DFT results

At the DFT (PBEsol) level, ordered Ga0.2Al0.8P0.4As0.6 (space group No. 119) (under uniaxial strain of -0.75% in the [110] direction) (remark: without LO-TO splitting) shows a highest phonon wavenumber at q = 0 (without LO–TO splitting) of 431 cm⁻¹.
According to DFT (r2SCAN), AgAlSe2 (silver aluminium selenide) (space group No. 115) (remark: without LO-TO splitting) has a highest phonon wavenumber at q = 0 (without LO–TO splitting) of 395 cm⁻¹.
At the DFT (PBEsol) level, orthorhombic zinc germanium nitride (under uniaxial strain of -1% in the [100] direction) (remark: without LO-TO splitting) shows a highest phonon wavenumber at q = 0 (without LO–TO splitting) of 764 cm⁻¹. In experiments on unstrained ZnGeN2 (Pna21), the highest zone-centre phonon is 785.9 cm⁻¹ (single crystal, polarized micro-Raman).
According to DFT (PBEsol), ordered In0.2Al0.8Sb (space group No. 44) ((001) biaxial strain, ε = -1.5%) (remark: without LO-TO splitting) has a highest phonon wavenumber at q = 0 (without LO–TO splitting) of 324 cm⁻¹.